DFT results

According to MACE-MPA-0 (machine-learned potential), Ni<sub>3</sub>Ti<sub>2</sub> in No. 12 has a bulk modulus of 141 GPa.
According to SCAN, Ga7P2As2Sb3 in I-4m2 has a calculated band gap of 0.22 eV.
According to r²SCAN+D3(BJ), GaScTe<sub>3</sub> in No. 36 has a lattice constant a of 4.140 Å, a lattice constant b of 21.88 Å, a lattice constant c of 6.863 Å, a density of 5.314 g/cm³ and a mean distance to the nearest neighbour of 2.666 Å.
According to PET-OMAD-S (machine-learned potential), Al<sub>2</sub>As<sub>2</sub>GaP in No. 156 has an energy of formation of -0.43 eV/atom.
According to r2SCAN meta-GGA, CaHNa<sub>2</sub>Sb in No. 123 has a volume of 21.6 Å³/atom.
According to r2SCAN meta-GGA, OSiSr<sub>3</sub> in No. 74 has an energy of formation of -1.50 eV/atom.
At the HSE06+D3 level, arsenic triselenide in No. 166 shows a calculated smallest direct gap of 0.906 eV. Experimentally, As2Se3 (phase not stated) has a smallest direct gap of 2.0 eV (single crystal, 300 K, optical absorption).
At the SevenNet-l3i5+D3(BJ) (machine-learned potential) level, Cl<sub>4</sub>Cs<sub>2</sub>O<sub>2</sub>Os in No. 12 (remark: without LO-TO splitting) shows a top optical phonon of 975 cm-1.
At the PET-MAD-S 1.6 (machine-learned potential) level, Ba3HfSn2O9 in P-3m1 (remark: without LO-TO splitting) shows a top optical phonon of 782 cm-1.
According to HSE06 hybrid DFT, Cd<sub>5</sub>Mg in No. 189 has a calculated band gap of 0.00 eV.
At the r2SCAN meta-GGA level, GeSiSn in No. 44 shows a volume of 21.4 Å³/atom.
According to GFN1-xTB (tight binding), SC16 gallium arsenide (under biaxial strain of +1.5% in the (111) plane) (remark: without LO-TO splitting) has a top optical phonon of 229 cm-1. Measurements on unstrained GaAs (F-43m) find a highest zone-centre phonon of 269 cm⁻¹ (far-infrared ellipsometry).